## Na2MgCuF6 [R3, #146]
GGA-PBEsol results
V/N: 12.0 Å^3/atom

## C2H8FN4O4P [Cc]
HSE06+D3 results
V/N: 9.2 Å^3/atom
experiment: volume 9.40 Å³/atom (120 K, diffraction)

## Zn2SSe [Cm, #8], Cm atomic arrangement with 61% mixed pairs
Stillinger-Weber (force field) results
V/N: 21.5 Å^3/atom

## coesite (silica)
non-SCC DFTB (tight binding) results
V/N: 11.0 Å^3/atom
experiment: volume 12.71 Å³/atom (diffraction)

## CdSiP2 [I-42d]
GGA-PBEsol results
V/N: 20.9 Å^3/atom

## VPt2Se3Te3 [P31m]
r2SCAN+D3(BJ) results
V/N: 23.2 Å^3/atom

## NaSr2Pb2B3N6 [Fmmm]
revTPSS results
V/N: 15.4 Å^3/atom

## CoAu5In2Bi2 [P3m1, #156]
r²SCAN results
V/N: 21.9 Å^3/atom

## LaSc2ZnN [P4/mmm, #123]
HSE06 results
V/N: 20.2 Å^3/atom

## ζ′-Au5Sn
HSE06 results
V/N: 18.4 Å^3/atom
experiment: volume 17.88 Å³/atom (diffraction)

## WRe2S6 [P-6m2, #187]
BEEF-vdW results
V/N: 20.4 Å^3/atom

## Al6Se5S [P3m1, #156]
rev-vdW-DF2 results
V/N: 24.5 Å^3/atom

## Nb3Si5C8 [P3m1, #156], at p = 8 GPa
SevenNet-l3i5 (machine-learned potential) results
V/N: 11.4 Å^3/atom

## LiCa2AgCl6 [R3, #146]
r²SCAN results
V/N: 24.5 Å^3/atom

## hexagonal close-packed aluminum, ε_[0001] = +1.6%, uniaxial
HSE06 results
remark: doubtful: the k-mesh, or the interpolation on it, may be too coarse
V/N: 16.5 Å^3/atom
experiment: unstrained Al (Fm-3m): volume 16.41 Å³/atom (diffraction)

## GePb6C6Sn [R3m, #160]
SevenNet-0 (machine-learned potential) results
V/N: 20.2 Å^3/atom

## Si4SO7 [R3, #146]
MACE-MPA-0 (machine-learned potential) results
V/N: 9.5 Å^3/atom

## VIr5 [Cmmm, #65]
r²SCAN results
V/N: 14.0 Å^3/atom

## PdCo3GeSi3 [R3, #146], at p = 20 GPa
PET-OMAD-S (machine-learned potential) results
V/N: 10.8 Å^3/atom

## AlSBr [R3m, #160]
HSE06+D3 results
V/N: 25.4 Å^3/atom

## Sn7S3SeTe3 [R3m, #160]
r²SCAN results
V/N: 28.6 Å^3/atom

## Ti [P6/mmm]
HSE06 results
V/N: 16.8 Å^3/atom
experiment: Ti (P63/mmc): volume 17.66 Å³/atom (diffraction)

## SrGaTaO5 [C2/c, #15], ε_[010] = -0.75%, uniaxial
GGA-PBEsol results
V/N: 13.6 Å^3/atom

## Ga2AlAs3 [Cmc2_1, #36], ε_[100] = -0.5%, uniaxial
MACE-MPA-0+D3(BJ) (machine-learned potential) results
V/N: 22.9 Å^3/atom

## Zn2In2S2Se3 [P-3m1, #164]
SCAN+rVV10 results
V/N: 23.2 Å^3/atom

## NaHgF3 [R3c, #161]
GGA-PBEsol results
V/N: 15.0 Å^3/atom

## BaTiSb2 [Cmcm, #63]
OFR2 results
V/N: 30.6 Å^3/atom

## body-centered cubic vanadium, -1% (111) biaxial strain
TM results
V/N: 13.3 Å^3/atom
experiment: unstrained V (Im-3m): volume 13.73 Å³/atom (diffraction)

## TaNbW6 [Amm2, #38]
GGA-PBEsol results
remark: doubtful: it relaxed to a cell whose proportions differ from the given one's by over 8%
V/N: 16.1 Å^3/atom

## La3Zn4Si2 [P-62m, #189]
HSEsol+SOC results
V/N: 21.5 Å^3/atom

## Pb3SeTe2 [I4/mmm]
WC results
V/N: 31.7 Å^3/atom

## NaScTe2 [R-3m, #166]
r²SCAN results
V/N: 29.0 Å^3/atom